Calculated properties

Ba<sub>5</sub>C<sub>2</sub>F<sub>2</sub> (C2/m, no. 12) | r2SCAN meta-GGA | atomic volume: 33.3 Å^3/atom
ZrGa<sub>2</sub>NiN<sub>4</sub> (R-3m, no. 166) | r2SCAN meta-GGA | atomic volume: 11.4 Å^3/atom
ZnPdMn (Pnma, no. 62) | r2SCAN meta-GGA | atomic volume: 14.4 Å^3/atom
ZrRaO<sub>3</sub> (Pm-3m, no. 221) | r2SCAN meta-GGA | atomic volume: 15.3 Å^3/atom
rock salt tin(II) telluride (Fm-3m, no. 225) | r2SCAN+rVV10 | atomic volume: 31.7 Å^3/atom [observed: volume = 31.55 Å³/atom (diffraction)]
PdGeO4 (P21/c) | r2SCAN meta-GGA | atomic volume: 10.0 Å^3/atom
MoFeLaBaO<sub>6</sub> (P2<sub>1</sub>/m, no. 11) | r2SCAN+U | atomic volume: 13.0 Å^3/atom
murdochite-type Cu<sub>6</sub>PbO<sub>8</sub> | r2SCAN+U+rVV10 | atomic volume: 13.1 Å^3/atom